## TaNbW₂Se₇Te (space group Cm)
r2SCAN+rVV10 results
electronic DOS in a window of about ±0.4 eV centered on the Fermi energy: 0.422 states/eV per atom

## Ir₄AlGa₃ (space group Im3̄m)
GGA-PBEsol results
remark: doubtful
electronic DOS in a window of about ±0.4 eV centered on the Fermi energy: 0.336 states/eV per atom

## SrMn2As2 (space group P-3m1), neutral As vacancy, under -1.6% of biaxial strain in the (0001) plane (on the ordered crystal's own axes), 30-atom cell
rSCAN results
remark: doubtful
electronic DOS in a window of about ±0.4 eV centered on the Fermi energy: 0.230 states/eV per atom
spin polarization ratio near the Fermi energy: 7.08 %

## LuOs₃B₂ (space group P6/mmm), Pt replacing Os, 1 out of 18
r2SCAN+SOC results
electronic DOS in a window of about ±0.4 eV centered on the Fermi energy: 0.509 states/eV per atom

## CdSn₂Te₃ (space group P3̄m1)
r²SCAN results
remark: doubtful
electronic DOS in a window of about ±0.4 eV centered on the Fermi energy: 0.168 states/eV per atom

## awaruite (FeNi₃)
GGA-PBEsol results
electronic DOS in a window of about ±0.4 eV centered on the Fermi energy: 0.827 states/eV per atom
spin polarization ratio near the Fermi energy: -60.94 %
largest on-site spin moment: 2.861 μ_B
measured: ordered moment 2.75 μB (for Fe, neutron diffraction)

## Ti₃CN₂ (space group P3̄m1), Hf replacing Ti (next to 3 C and 3 N), Hf doping level: 8.33%
revTPSS results
electronic DOS in a window of about ±0.4 eV centered on the Fermi energy: 0.360 states/eV per atom

## Ga3AlN2As2 (space group Cmm2)
PBE+D3(BJ) results
remark: doubtful
electronic DOS in a window of about ±0.4 eV centered on the Fermi energy: 0.110 states/eV per atom

## Hf₂Se₃Te (space group P3m1), P replacing Se (site 3 of 3), 1 out of 12
rSCAN results
electronic DOS in a window of about ±0.4 eV centered on the Fermi energy: 0.180 states/eV per atom

## Zr₃TiC₄ (space group Pm3̄m), neutral vacancy on the Ti sublattice, 32-site supercell
GGA-PBEsol results
electronic DOS in a window of about ±0.4 eV centered on the Fermi energy: 0.292 states/eV per atom

## Sr4Sb4BiP3 (space group I4mm)
GGA-PBEsol results
electronic DOS in a window of about ±0.4 eV centered on the Fermi energy: 0.277 states/eV per atom

## Na6TlBi (space group R-3m), neutral Na vacancy (next to 1 Bi, 10 Na and 3 Tl), 32-atom cell
DFT-LDA results
electronic DOS in a window of about ±0.4 eV centered on the Fermi energy: 0.414 states/eV per atom